rMS-RPBEl run on ordered Ba0.5Sr0.5Cl2 (space group R-3m) finished: calculated band-gap energy = 6.2 eV
SCAN+rVV10 run on WTeO6 (space group R-3) finished: calculated band-gap energy = 2.3 eV
hybrid DFT (HSE06) run on Sc3Hf2ZrN6 (space group C2/m), (010) surface, 4.8 Å film finished: calculated band-gap energy = 0.0 eV
DFT-PBEsol run on Cs2BiF6 (space group Fm-3m), (1 1 1) slab, slab thickness = 5.4 Å finished: calculated band-gap energy = 0.0 eV
hybrid DFT (HSE06) run on Ti6In2O (space group P-3m1), (10-10) surface, 10.2 Å film finished: calculated band-gap energy = 0.0 eV
DFT (r2SCAN) run on Ti2AlO5 (space group Cmcm), (001) surface, 4.8 Å film finished: calculated band-gap energy = 0.0 eV
DFT (LDA) run on IrRu4Ni3 (space group P2/m) finished: calculated band-gap energy = 0.0 eV
hybrid DFT (HSE06) run on Ta2Sn (space group I4/mmm) finished: calculated band-gap energy = 0.0 eV
HISS run on Ba2SrAu6 (space group P6/mmm), (10-10) surface, 21.4 Å film finished: calculated band-gap energy = 0.0 eV
DFT (r2SCAN) run on RbK2Cl3 (space group Immm) finished: calculated band-gap energy = 5.7 eV
optPBE-vdW run on YAu3 (space group Pmmn) finished: calculated band-gap energy = 0.0 eV
hybrid DFT (HSE06) run on Mg2CdHgTe4 (space group P3m1), (11-20) slab, slab thickness = 6.9 Å finished: calculated band-gap energy = 2.6 eV
DFT-PBEsol run on Hf2ZrRhAu2Al3 (space group Amm2), (0 1 0) slab, slab thickness = 17.4 Å finished: calculated band-gap energy = 0.0 eV
hybrid DFT (HSE06) run on ordered Cd0.75Hg0.25Se (space group Pmn21), (0 1 0) slab, slab thickness = 14.9 Å finished: calculated band-gap energy = 1.5 eV
hybrid DFT (HSE06) run on Mg2ZnO3 (space group P4/nmm), (0 0 1) slab, slab thickness = 12.7 Å finished: calculated band-gap energy = 3.1 eV
r2SCAN+rVV10 run on IrCo3Te8 (space group C2/m), 2D slab, number of layers: 1 finished: calculated band-gap energy = 0.0 eV
DFT-PBEsol run on Mo2GaC, (10-10) surface slab, thickness ~8 Å, Al replacing the outermost Ga atoms finished: calculated band-gap energy = 0.0 eV
hybrid DFT (HSE06) run on YFe4As2 (space group P42/mnm) finished: calculated band-gap energy = 0.0 eV
HSE06+D3(BJ) run on Hf2Zr2S7Se (space group Cm), 2D slab, number of layers: 1 finished: calculated band-gap energy = 1.8 eV
DFT (LDA) run on TiFe2Al5 (space group I4/mmm), (100) surface, 9.8 Å film finished: calculated band-gap energy = 0.0 eV
DFT (LDA) run on In3Ga4AlAs8 (space group Pm) finished: calculated band-gap energy = 0.0 eV
sX-LDA run on ZnPbF6 (space group R-3), (10-10) slab, slab thickness = 4.6 Å finished: calculated band-gap energy = 1.8 eV
HLE17 run on CoNi, (001) surface slab, ~8 Å slab cut parallel to {10-11} of the hexagonal parent structure, with Ir occupying the outermost Co sites finished: calculated band-gap energy = 0.0 eV
hybrid DFT (HSE06) run on LaScCo2GeSi (space group Imm2) (remark: doubtful) finished: calculated band-gap energy = 0.2 eV
HSE06+D3(BJ) run on ScSe5 (space group Cmcm) finished: calculated band-gap energy = 0.0 eV
HISS run on Ca2Cu2Si (space group C2/c) finished: calculated band-gap energy = 0.0 eV
DFT (r2SCAN) run on Ba9Ga4 (space group I4/m) finished: calculated band-gap energy = 0.0 eV
DFT-PBEsol run on Sc3IrRhSn (space group I4/mmm) finished: calculated band-gap energy = 0.0 eV
PBEsol+SOC run on rock-salt plutonium antimonide, (0 0 1) slab, slab thickness = 15.4 Å finished: calculated band-gap energy = 0.0 eV
DFT (r2SCAN) run on B4NP2As (space group Cm), (0 1 0) slab, slab thickness = 6.1 Å finished: calculated band-gap energy = 1.4 eV
hybrid DFT (HSE06) run on CaZnOS (space group P63mc), (11-20) surface, 9.3 Å film finished: calculated band-gap energy = 3.9 eV [experiment: CaZnOS (P63mc): optical gap 4.5 eV (the peak of the host exciton's band, not its onset, at 10 K, by luminescence excitation spectroscopy, on a powder)]
DFT (r2SCAN) run on TaSn2 (space group I4/mcm) finished: calculated band-gap energy = 0.0 eV